With HSE06@PBE, we obtain for the (010) surface of Pb6SSe5 (C2/m) (thickness t = 19.7 Å) an ionisation energy of 4.8 eV.
With PBEsol, we obtain for the (100) surface of Ca3H2I4 (I4/mmm) (13.4 Å film) an ionisation energy of 6.0 eV.
Calculations on the (11-20) surface of Li2TaNbO6 (R-3) (thickness t = 10.3 Å) with PBEsol yield an ionisation energy of 7.0 eV.
With PBE, we obtain for the (11-20) surface of Mg4SiGe (R-3m) (thickness t = 9.0 Å) an ionisation energy of 3.8 eV.
Calculations on the (110) surface of zincblende cadmium telluride (F-43m) (thickness t = 7.0 Å) with RPBE yield an ionisation energy of 5.2 eV. When it is measured, the ionisation energy is 5.78 eV ((110) face).
With HSE06@PBE, we obtain for a (110)-oriented film of aluminum nitride (AlN) (thickness ≈ 11 Å, In substituted for the outermost Al) an ionisation energy of 5.3 eV.
With HSE06@PBE, we obtain for the (001) surface of B1 sodium fluoride (thickness t = 13.9 Å) an ionisation energy of 8.6 eV.
With revPBE, we obtain for the (11-20) surface of CdZn3S2Se2 (P3m1) (thickness t = 6.0 Å) an ionisation energy of 5.8 eV.
Calculations on the (110) surface of lithium iodide (LiI) (Fm-3m) (thickness t = 8.4 Å) with PBEsol yield an ionisation energy of 5.8 eV. Experimentally, LiI (Fm-3m) has an ionisation energy of 7.3 eV (photoemission threshold).
With r2SCAN, we obtain for the (11-20) surface of HgZnSeTe (P3m1) (10.8 Å film) an ionisation energy of 5.6 eV.
Calculations on the (11-20) surface of SnSiGe2 (P3m1) (H-passivated thin film, t = 8.3 Å) with PBE yield an ionisation energy of 4.7 eV.
Calculations on the (100) surface of GaAlO3 (Pmn21) (thickness t = 10.7 Å) with HSEsol (remark: doubtful: the cells may differ in a second way, such as a distortion that only some of them made, so their differences needn't come from the stated change) yield an ionisation energy of 8.2 eV.
With PBEsol, we obtain for the (11-20) surface of CdZnSSe (P3m1) (8.2 Å film) an ionisation energy of 5.9 eV.
Calculations on a sheet of Mo2SSe3 (Pmn21) (1 layer) with PBEsol (remark: doubtful) yield an ionisation energy of 5.7 eV.
With PBE, we obtain for the (10-10) surface of wurtzite zinc telluride (P63mc) (thickness t = 7.5 Å) an ionisation energy of 5.3 eV. When ZnTe (cubic) is measured, the ionisation energy is 5.76 eV (298 K, photoelectric threshold).
With LDA, we obtain for the (11-20) surface of silver gallium oxide (AgGaO2) (P3m1) (thickness t = 4.6 Å) an ionisation energy of 6.3 eV.